PBE+D3(BJ) predicts that a neutral S vacancy defect (site 1 of 2) in Ga3Se2S (Cm, #8) (periodic cell with 36 atoms) has an average nearest-neighbor outward relaxation at the defect site of -0.238 Å and a maximum change in position of a host atom of 0.418 Å.
rev-vdW-DF2 predicts that a neutral Pd vacancy in PdSeS (Pca21) (24-atom cell, from the pure elements) has a defect formation enthalpy ΔH_f of 1.41 eV.
LAK predicts that Mo2GaC MAX phase (P63/mmc) (under +1.2% of biaxial strain in the (0001) plane (on the ordered crystal's own axes)) has a DOS near E_F (about ±0.4 eV) of 0.549 states/eV per atom.
PBE predicts that a neutral Si vacancy defect in zinc metasilicate (R32, #155) (periodic cell with 40 atoms) (remark: doubtful: the moment doesn't fit the electron count, so bands are partly filled on this k-mesh) has a total spin moment m_s of the cell of 1.89 μ_B and a largest atomic spin magnetic moment of 0.252 μ_B.
PBEsol gives neutral antisite Pt on the Ge sublattice (site 2 of 3) in ordered PtGe0.375Si0.625 (Cm, #8) (32-atom simulation cell, with respect to the elemental phases) a defect formation enthalpy ΔH_f of 0.75 eV.
PBE gives a neutral In vacancy defect (site 3 of 6) in In8TeSeS6 (Cm, #8) (32-atom simulation cell, with respect to the elemental phases) a defect formation enthalpy ΔH_f of 3.11 eV.
HSE06@PBE gives GaAl2P3(11-20) surface (P3m1, #156) (7.7 Å thick layer) a calculated minimum direct band gap of 2.269 eV.
PBEsol gives a neutral N self-interstitial in ordered Ga0.5In0.5N (P3m1, #156) (periodic cell with 36 atoms) (remark: doubtful) a calculated largest energy gap near the Fermi level of 0.395 eV. Measurements on Ga0.5In0.5N (alloy, wurtzite, P63mc) find a band gap of 1.75 eV (film, 295 K, optical absorption).
PBEsol gives HfVO4 (P21/c) a calculated VBM–CBM gap of 0.00 eV.
PBE gives B2 GdZn(110) surface (7.7 Å thick layer) a work function φ of 3.39 eV.
r²SCAN+D3(BJ) predicts that PbSiAs2 (R3m, #160) (remark: doubtful: it includes the strain energy of another functional's geometry) has a heat of formation of 0.06 eV atom⁻¹.
PBEsol predicts that As substituting for S in Pb3S2Se (P-3m1) (1 in 8) (remark: doubtful) has a substitution energy of 1.50 eV.
PBEsol predicts that a neutral H interstitial in PtCuAl4 (P4/mmm, #123) (periodic cell with 24 atoms) has a DOS near E_F (about ±0.4 eV) of 0.319 states/eV per atom.
WC gives ordered InP0.5Sb0.5 (R3m, #160) a DOS near E_F (about ±0.4 eV) of 0.071 states/eV per atom.
MACE-MPA-0 (machine-learned potential) gives Pt3SiGe (Cmcm, #63) a mean atomic volume of 15.9 Å^3/atom.
MACE-MPA-0 (machine-learned potential) predicts that a neutral O vacancy (4-fold site) in Ir2Pb2O7 (Fd-3m) (44-atom cell, from the pure elements) has a defect formation enthalpy ΔH_f of 0.34 eV.